Computed values

Within LDA, PtPdNi2Si4 (Pm) (+1.6% biaxial strain in the (001) plane) is found to have a volume of 13.3 Å³ per atom. Within MACE-MPA-0 (machine-learned potential), PtO (P4<sub>2</sub>/mmc) (remark: doubtful: it relaxed to a cell whose proportions differ from the given one's by over 8%) is found to have a lowest optical phonon at the zone centre (negative if imaginary) of 111.3 cm⁻¹. Within GGA-PBE, ordered CuIn<sub>0.5</sub>Ga<sub>0.5</sub>O<sub>2</sub> (Pnnm) (-1% biaxial strain in the (100) plane) is found to have an energy relative to the unstrained cell of 2.476 meV/atom and a mean in-plane stress, positive in tension of -2.965 GPa. ordered Ga<sub>1.5</sub>Al<sub>0.5</sub>O<sub>3</sub> (Cm) was studied in GGA-PBEsol, where its formation energy equals -2.19 eV per atom. Within rigid-ion Morse (force field), ordered Ge<sub>0.5</sub>Si<sub>0.5</sub>O<sub>2</sub> (P2) (remark: doubtful: the cell may not be fully relaxed) is found to have a volume of 14.4 Å³ per atom. InGa2Al5N8 (P-42m) (-1% biaxial strain in the (001) plane) was studied in GGA-PBE, where its calculated smallest direct gap equals 2.398 eV. Within PBE+U, NaMnWO<sub>4</sub> (P4<sub>1</sub>22) is found to have a largest spin moment on one atom of 4.580 μB. Within GGA-PBEsol, Zr2VN (P63/mmc) is found to have a density of states within about 0.2 eV of the Fermi level of 0.996 states/eV per atom, a spin polarisation near the Fermi level of 27.93 % and a largest spin moment on one atom of 1.091 μB. Within GGA-PBE, ordered Ga<sub>0.5</sub>In<sub>0.5</sub>As<sub>0.5</sub>Sb<sub>0.5</sub> (P3m1) is found to have a density of 5.299 g/cm³, a mean distance to the nearest neighbour of 2.637 Å, a lattice constant a of 4.385 Å, a lattice constant c of 21.52 Å and a mean distance from the In site to its 4 nearest neighbours of 2.737 Å. Hg5S4Se (R3m) was studied in Stillinger-Weber (force field) (remark: without LO-TO splitting), where its highest zone-center phonon frequency equals 346 cm⁻¹. Within GGA-PBEsol, CoPd (P4/mmm) is found to have a density of 10.77 g/cm³, a mean distance to the nearest neighbour of 2.619 Å, a lattice constant a of 2.629 Å, a lattice constant c of 3.690 Å and a mean distance from the Co site to its 12 nearest neighbours of 2.622 Å. Within GGA-PBE, Sc<sub>2</sub>InN<sub>3</sub> (Immm) is found to have a mean electron effective mass of 0.42 electron masses. Within MACE-MPA-0 (machine-learned potential), PbCaZr2O6 (P4/mmm) is found to have a lowest optical phonon at the zone centre (negative if imaginary) of -193.9 cm⁻¹. CuAu-ordered Ga2AsSb (P-4m2) was studied in PBE0, where its calculated band gap equals 1.12 eV. In experiments on GaAs0.5Sb0.5 (alloy, F-43m), the band gap is 0.81 eV. Ba2F3Cl (R3m) was studied in SevenNet-0 (machine-learned potential), where its formation energy equals -3.54 eV per atom. Within LDA, Al2SeS (P-6m2) is found to have a volume of 22.3 Å³ per atom. Within HSE06@PBE, alpha-Ga<sub>2</sub>O<sub>3</sub> (R-3c) (+2.4% biaxial strain in the (0001) plane, other dimensions held) is found to have a calculated smallest direct gap of 4.004 eV. Measurements on unstrained Ga2O3 (α (corundum), R-3c) find a smallest direct gap of 5.3 eV. CsO (Immm) was studied in GGA-PBE, where its mean electron effective mass equals 0.58 electron masses. Ti<sub>4</sub>MoC<sub>5</sub> (R-3m) (+1% uniaxial strain along [0001]) was studied in GFN1-xTB (tight binding), where its energy relative to the unstrained cell equals 0.907 meV/atom and its uniaxial stress, positive in tension equals 2.792 GPa. A two-dimensional crystal of GeSb<sub>2</sub>Se<sub>2</sub>Te<sub>2</sub> was studied in HSE06@PBE (remark: doubtful), where its ionization potential equals 6.04 eV. Within GGA-PBE, VO<sub>2</sub> (Pnnm) (on the lattice of MnO2) is found to have a net magnetic moment of 0.00 μB per atom. La<sub>2</sub>Zn<sub>3</sub>Sb<sub>4</sub> (P-43m) (at 1 GPa) was studied in GGA-PBEsol, where its lattice constant a equals 6.779 Å, its density equals 5.123 g/cm³, its mean distance to the nearest neighbour equals 2.907 Å and its mean distance from the La site to its 4 nearest neighbours equals 2.935 Å. ordered KMg<sub>0.5</sub>Zn<sub>0.5</sub>H<sub>3</sub> (Fm-3m) was studied in GGA-PBE (remark: doubtful: it includes the strain energy of another functional's geometry), where its formation energy equals -0.13 eV per atom. Within GGA-PBEsol, ordered Sn<sub>0.2</sub>Si<sub>0.8</sub>C (P3m1) (+2% uniaxial strain along [0001]) is found to have a lattice constant a of 3.168 Å, a lattice constant c of 13.33 Å, a density of 4.172 g/cm³, a mean distance to the nearest neighbour of 1.924 Å, a shortest distance from C to its first shell of neighbours of 1.866 Å and a longest distance from C to its first shell of neighbours of 2.061 Å. ScGa4Al3N8 (Pm) (-3% uniaxial strain along [100]) was studied in GGA-PBEsol, where its volume equals 11.2 Å³ per atom. ZrVC2 (R-3m) (-2.4% uniaxial strain along [11-20]) was studied in r²SCAN, where its density of states within about 0.2 eV of the Fermi level equals 0.428 states/eV per atom and its mean Fermi velocity equals 4.196 10⁵ m/s. Within GGA-PBEsol, Co (Fm-3m) (-1.5% uniaxial strain along [110]) is found to have a density of states within about 0.2 eV of the Fermi level of 1.137 states/eV per atom, a mean Fermi velocity of 3.735 10⁵ m/s, a spin polarisation near the Fermi level of -73.56 %, a largest spin moment on one atom of 1.608 μB, an energy relative to the unstrained cell of 2.709 meV/atom and a uniaxial stress, positive in tension of -5.398 GPa. Experiment gives Co (cubic close-packed (fcc), nanocrystalline, Fm-3m) an ordered moment of 1.8 μB (film, 21.6 nm, for Co, 300 K, SQUID magnetometry). Within GGA-PBE, MgZrAs<sub>2</sub> (R-3m) is found to have a volume of 21.4 Å³ per atom. Within vdW-DF-cx, Al<sub>2</sub>BN<sub>3</sub> (P3m1) (at 6 GPa) is found to have a hole mass (harmonic mean over directions) of 0.830 m_e. AuAg<sub>3</sub>In<sub>4</sub> (P3m1) was studied in GGA-PBEsol, where its density equals 9.980 g/cm³, its mean distance to the nearest neighbour equals 2.874 Å, its lattice constant a equals 3.229 Å, its lattice constant c equals 18.06 Å and its mean distance from the Ag site to its 6 nearest neighbours equals 2.883 Å. Within r²SCAN, ordered Ta<sub>0.5</sub>Nb<sub>0.5</sub>W<sub>2.5</sub>Mo<sub>0.5</sub> (R3m) (-0.8% biaxial strain in the (0001) plane) (remark: doubtful) is found to have a density of states within about 0.2 eV of the Fermi level of 0.361 states/eV per atom. Within MACE-MPA-0 (machine-learned potential), MgLu2Al (Fm-3m) is found to have a longitudinal speed of sound in a polycrystal of 3.835 km/s, a transverse speed of sound in a polycrystal of 2.223 km/s and an elastic Debye temperature of 256.1 K.